First-principles data

## SnSi7C8 [P3m1]
MACE-MPA-0+D3(BJ) (machine-learned potential) results
remark: without LO-TO splitting
highest Γ-point phonon frequency: 874 1/cm

## C40 CrSi2
GGA-PBEsol results
remark: without LO-TO splitting
highest Γ-point phonon frequency: 482 1/cm
lab value: highest zone-centre phonon = 456 cm⁻¹ (single crystal, 295 K, circularly polarised Raman)

## ZrSiO4 [F-43m], -1.5% biaxial strain in the (110) plane
AM05 results
remark: without LO-TO splitting
highest Γ-point phonon frequency: 1062 1/cm
lab value: unstrained ZrSiO4 (zircon, tetragonal, I41/amd): highest zone-centre phonon = 1008 cm⁻¹ (Raman spectroscopy)

## 2H-WSSe
PET-MAD-S 1.6+D3(BJ) (machine-learned potential) results
remark: without LO-TO splitting
highest Γ-point phonon frequency: 415 1/cm
lab value: WSSe (P3m1): highest zone-centre phonon = 422 cm⁻¹ (film, 1 layer, 10 K, Raman)

## SiGe [P-6m2], +1.6% uniaxial strain along [11-20]
Tersoff (force field) results
remark: without LO-TO splitting
highest Γ-point phonon frequency: 503 1/cm
lab value: Si0.5Ge0.5 (diamond-type random alloy, Fd-3m): highest zone-centre phonon = 490 cm⁻¹ (film, 300 K, Raman scattering)

## InGaAlAs3 [Imm2]
PET-OMAD-S (machine-learned potential) results
remark: without LO-TO splitting
highest Γ-point phonon frequency: 352 1/cm

## ZnGa4 [P4/nbm]
AM05 results
remark: without LO-TO splitting
highest Γ-point phonon frequency: 212 1/cm

## SrTl [Pm-3m], +2.4% biaxial strain in the (001) plane
PW91 results
remark: without LO-TO splitting
highest Γ-point phonon frequency: 82 1/cm